Simulation summary

According to HSE06, Cu3SbI6 (space group P31m, #157) has a theoretical band gap of 2.07 eV.
According to GGA-PBE, ZrCuSi2 (zirconium copper silicide) (space group P4/nmm, #129) has a magnetization M of 0.00 μB/atom.
At the r²SCAN level, CuCoSeCl (space group I2_12_12_1, #24) shows a magnetization M of 0.00 μB/atom.
According to PBEsol+DMFT at 600 K with a fixed double counting, the Ni-Bi compound Ni9Bi (space group P-3, #147) (double counting: fixed, kelvin: 600) has a magnetic-ion character at the poorer band edge in DMFT, set to 0 if gapless or if a wide band determines the gap of 0.0 %.
According to r²SCAN, CsRbCrO4 (cesium rubidium chromium oxide) (space group C2/m, #12) has a volume per atom of 20.0 A^3/atom.
At the GGA-PBE level, Lu2Pd4ZnIn (space group P4/mmm) shows a magnetization M of 0.00 μB/atom.
According to r2SCAN+U, potassium ferrate(VI) (space group Pnma, #62) has a volume per atom of 16.2 A^3/atom.
At the r2SCAN+U+rVV10 level, beta-titanium(III) bromide (space group P6_3/mcm, #193) shows a volume per atom of 29.0 A^3/atom. Measurements on TiBr3 (R-3) find a volume of 28.21 Å³/atom (diffraction).
According to r2SCAN+rVV10, stibioclaudetite (SbAsO3) (space group P2_1/c, #14) has a calculated density of 5.12 g/cm^3, a formation energy ΔE_cp relative to the most competing phases of -15 meV per atom and a cohesive energy E_c of 4.27 eV atom⁻¹.
At the r²SCAN level, CsLuMo2O8 (cesium lutetium molybdenum oxide) (space group Pccm, #49) shows a volume per atom of 15.8 A^3/atom.
According to r²SCAN, sodium aluminium hydride (space group Cmc2_1, #36) (non-spin-polarized) has an E_form of -0.19 eV atom⁻¹. As measured, NaAlH4 (I41/a) has a formation enthalpy of -115.5 kJ/mol (298 K).
According to r²SCAN, Ba2ZnO2I2 (space group C2/m, #12) has a magnetization M of 0.00 μB/atom.
At the r²SCAN level, EuThB4C4 (space group P4/m) shows a shear elastic modulus of 125 GPa and a Young modulus of 304 GPa.
According to r2SCANh, thorium oxide telluride (space group P4/nmm, #129) has a magnetization M of 0.00 μB/atom.
According to r²SCAN, Th2Ni3S2 (thorium nickel sulfide) (space group P2_1/c, #14) has a magnetization M of 0.00 μB/atom.
At the r²SCAN level, MgAs2O6 (space group P-31m, #162) shows a volume per atom of 10.0 A^3/atom.
At the r²SCAN level, NiBe7C2 (nickel beryllium carbide) (space group I4/mmm, #139) shows a calculated density of 3.28 g/cm^3, a formation energy ΔE_cp relative to the most competing phases of 47 meV per atom, a cohesive energy E_c of 4.89 eV atom⁻¹ and a density of states at the Fermi energy of 0.16 per eV per atom.
According to r2SCAN+U+rVV10, MnSbF8 (space group C2) has a maximum local magnetic moment of 3.15 Bohr magnetons, a net magnetization of 0.00 T and an energy by which FM order is favored over the best competing order of -1 meV per magnetic atom.
According to GGA-PBE, Hf2RuPdSb2 (space group I-42d) has an E_form of -0.71 eV atom⁻¹.
According to r2SCAN+rVV10, RbMo3Te3 (rubidium molybdenum telluride) (space group P6_3/m, #176) has a magnetization M of 0.00 μB/atom.
At the r²SCAN level, CuHgMn2O6 (copper mercury manganese oxide) (space group C2/m, #12) shows a calculated density of 5.41 g/cm^3, a formation energy ΔE_cp relative to the most competing phases of 32 meV per atom and a cohesive energy E_c of 4.19 eV atom⁻¹.
At the r²SCAN level, ZnAlPSe (space group Pmc2_1, #26) shows an E_form of -0.75 eV atom⁻¹.
According to constrained RPA (on PBEsol's bands without spin), MnB2O4 (space group Pc) has a Hubbard parameter U of the frontier d bands in the constrained random-phase approximation of 5.3 eV, an on-site exchange interaction J of the frontier d bands in the constrained random-phase approximation of 0.53 eV, a U/W (cRPA, frontier d bands) of 3.93 and an energy cost of moving an electron between two ions divided by the hopping broadening of its orbitals of 9.54.
At the r²SCAN level, BaCo3O6 (space group P63/m) (remark: the magnetic order is undecided) shows a maximum local magnetic moment of 0.42 Bohr magnetons, a net magnetization of 0.00 T and an energy by which FM order is favored over the best competing order of 0.0 meV per magnetic atom.
According to r²SCAN, Y2ZnSb4 (yttrium zinc antimonide) (space group I-4m2, #119) (non-spin-polarized) has a bulk modulus B_0 of 63 GPa.
At the r²SCAN level, MgMnVTe3 (magnesium manganese vanadium telluride) (space group Pmmn, #59) shows a maximum local magnetic moment of 4.40 Bohr magnetons, a net magnetization of 0.00 T and an energy by which FM order is favored over the best competing order of -111 meV per magnetic atom.
At the r²SCAN level, SrAg2SiS4 (space group I-42m, #121) shows a volume per atom of 21.9 A^3/atom.
According to r2SCAN+rVV10, yttrium trifluoride (space group P6_3/mmc, #194) has a volume per atom of 10.8 A^3/atom. Experimentally, YF3 (Pnma) has a volume of 11.95 Å³/atom (diffraction).
According to GGA-PBEsol, mercurous oxide (space group Cmcm, #63) has a theoretical E_g (direct) of 1.22 eV.
According to LDA against the same structure, orthorhombic caustic soda (compare: structure) has a relative energy ΔE_LDA with respect to the trial's reported lower-energy structure of 12 meV per atom.
According to Slack's formula on r2SCAN+rVV10's elastic constants, Al3AsO6 (space group R-3, #148) has a κ_lat at 300 K from Slack's equation of 2.9 W m⁻¹ K⁻¹.
At the PBEsol+DMFT at 600 K with a fixed double counting, paramagnetic level, Mo2CrB2 (molybdenum chromium boride) (space group P4/mbm, #127) (double counting: fixed, kelvin: 600) shows a paramagnetic DMFT band gap of 0.0 eV, a ratio of the DMFT effective mass to the band mass of 1.3, a Sommerfeld coefficient γ per formula unit from DMFT of 9.7 mJ/(mol K²), a largest long-time local moment (z component, paramagnetic DMFT) of 0.4 Bohr magnetons and a highest DMFT-calculated instantaneous local moment along the quantization axis of 1.95 Bohr magnetons.